With DFT (LDA), we obtain for the hafnium carbide HfC2 (#191) (on the lattice of HfB2) a calculated energy band gap of 0.00 eV.
With DFT-PBEsol, we obtain for NbIr3 (Pm-3m) a density of states within about 0.2 eV of the Fermi energy of 0.393 states/eV per atom, a mean carrier speed at the Fermi energy of 6.115 10⁵ m/s, a Voigt–Reuss–Hill shear modulus of 222.7 GPa, a Young's modulus (Voigt–Reuss–Hill average) of 550.2 GPa, a C11 of 570.1 GPa and a C12 of 234.8 GPa.
With HSEsol, we obtain for marcasite-type OsP2 a calculated energy band gap of 1.48 eV. In experiments on it, the band gap is 1.13 eV (powder, 298 K, diffuse reflectance).
Calculations on the Ir-Pt compound IrPt (#187) with DFT-r2SCAN yield a c-axis electron-phonon resistivity at 300 K of 21.77 μΩ-cm, an electron-phonon coupling constant λ of 0.851 and an electron MFP at 300 K of 2.411 nm.